Computed values

Compound, Space group, System, Method, Result, expt.
GaLi4PbRh2, "I-42d, no. 122", -, DFT-PBE, total magnetic moment per atom 0.0 μB/atom, -
Fe6GaAl, P4/mmm, -, DFT (r2SCAN), volume 12 Å³/atom, -
BrNO3, "P212121, no. 19", -, r2SCAN+rVV10, volume 17 Å³/atom, -
FeHO4V, "Cc, no. 9", transition: Néel, r2SCAN+U fit to orders, T_N^MF (total-energy mapping) 367 K; θCW (fit to energies of magnetic configurations) -405 K, -
GaP2Rb3, "Immm, no. 71", -, DFT (r2SCAN), volume 36 Å³/atom, GaP2Rb3 (Pbca): volume 34.77 Å³/atom (diffraction)
S4SeSr2V, "P-1, no. 2", -, r2SCAN+rVV10, volume 25 Å³/atom, -
Li2BaSn, Pmmn, -, DFT-PBE, volume 29 Å³/atom, -
Fe3Ge2SiTi3, "P-62m, no. 189", -, DFT (r2SCAN), bulk modulus B 149 GPa, -
Hg3S4Tl2, "C2, no. 5", -, r2SCAN+rVV10, bulk modulus B 21 GPa, -
CsPPdS4, "I4/mcm, no. 140", -, DFT-PBE, total magnetic moment per atom 0.0 μB/atom, -
LiMgAlH6, P21, -, DFT (r2SCAN), total magnetic moment per atom 0.0 μB/atom, -
FeLaNi8Zn4, "I4/mcm, no. 140", -, DFT (r2SCAN), volume 13 Å³/atom, -